DFT results

## Ni (space group Im-3m)
DFT-PBEsol results
elastic modulus C11: 167.6 GPa
elastic modulus C12: 246.0 GPa
elastic modulus C44: 172.3 GPa
maximum site-projected spin moment: 0.541 Bohr magnetons
measured: Ni (Fm-3m): ordered moment = 0.62 μB (for Ni, neutron scattering)

## Ga4AlP5 (space group R3m), (11-20) surface, 7.7 Å film
AM05 results
remark: doubtful: it includes the strain energy of another functional's geometry
γ_surf: 0.80 J/m²